Simulation summary

| Formula | Space group | System | Theory | Average volume per atom [Å3/atom] | observed |
|---|---|---|---|---|---|
| InRh3Mg2 | Cmmm | ε_[100] = -2.25%, uniaxial | MS0 | 15.0 | - |
| NiNb5 | Cmmm | at a pressure of 20 GPa | PBEsol | 15.0 | NiNb5 (Fd-3m) at ambient pressure: volume = 16.44 Å³/atom (diffraction) |